MgSiN2 (P3m1), C substituting for N (3-fold site), 1 in 18
functional: r²SCAN+D3(BJ)
remark: doubtful: the moment doesn't fit the electron count, so bands are partly filled on this k-mesh
theoretical widest gap near the Fermi level: 2.507 eV
theoretical gap between filled and empty levels: 0.000 eV
observed: undoped MgSiN2 (wurtzite-type superstructure, orthorhombic, Pna21): band gap 5.6 eV (powder, X-ray absorption and emission spectroscopy)